Calculated properties

Formula	Symmetry	System	Functional	Remark	Result	measured
ilmenite-type manganese metastannate	-	under biaxial strain of -2.25% in the (0001) plane	r²SCAN	-	maximum spin magnetic moment on a single atom 4.517 μB; E_strain 13.05 meV atom⁻¹; average in-plane stress (tensile positive) -7.632 GPa	-
europium monoxide	R3m	-	r²SCAN	not the ground state	maximum spin magnetic moment on a single atom 6.435 μB	EuO (rock salt, Fm-3m): ordered moment 6.9 μB (for Eu)
CrLi2RbO3	Cmcm	-	r²SCAN	-	maximum spin magnetic moment on a single atom 2.890 μB	-
Al3VO6	R3	(0001) biaxial strain, ε∥ = -3%, ε⊥ = 0	PBE	-	maximum spin magnetic moment on a single atom 1.454 μB; average in-plane stress (tensile positive) -19.08 GPa	-
manganese selenide	Cmc21	-	PBE	-	maximum spin magnetic moment on a single atom 4.643 μB	-
Mn2PCl	R3m	-	PBE	-	maximum spin magnetic moment on a single atom 3.787 μB	-
super-tetragonal bismuth ferrite	-	at 2 GPa	rev-vdW-DF2	-	maximum spin magnetic moment on a single atom 3.627 μB	BiFeO3 (R3c) at ambient pressure: ordered moment 3.75 μB (for Fe)
CoMgO2	Pmn21	-	PBE	not the ground state	maximum spin magnetic moment on a single atom 2.357 μB	-
chromium sulfide bromide	Pmmn	under uniaxial strain of +0.8% in the [001] direction	rev-vdW-DF2	-	maximum spin magnetic moment on a single atom 2.885 μB; E_strain 0.025 meV atom⁻¹; σ_uniaxial (tensile > 0) 0.167 GPa	unstrained CrSBr (orthorhombic FeOCl-type, Pmmn): ordered moment 3.09 μB (for Cr, 1.8 K, neutron powder diffraction)
Co2SbVO6	Cmcm	-	r²SCAN	-	maximum spin magnetic moment on a single atom 2.660 μB	-
ordered MnS0.5Te0.5	Pm	under uniaxial strain of -0.75% in the [100] direction	PBEsol	-	maximum spin magnetic moment on a single atom 3.501 μB; E_strain 0.155 meV atom⁻¹; σ_uniaxial (tensile > 0) -0.346 GPa	-
rutile nickel(II) fluoride	P42/mnm	-	PBEsol	not the ground state	maximum spin magnetic moment on a single atom 1.699 μB	ordered moment 2 μB (rutile, for Ni)
AlFeLa2O6	P4/mmm	-	RPBE	doubtful	maximum spin magnetic moment on a single atom 2.671 μB	-
chromium niobate	I-4m2	under biaxial strain of -0.5% in the (110) plane	r²SCAN	-	maximum spin magnetic moment on a single atom 2.848 μB; E_strain 0.489 meV atom⁻¹; average in-plane stress (tensile positive) -1.091 GPa	-
RuIrNi	P3m1	-	PBEsol	doubtful	maximum spin magnetic moment on a single atom 0.001 μB	-
ZrMnO3	R3c	-	PBE+U	-	maximum spin magnetic moment on a single atom 4.590 μB	-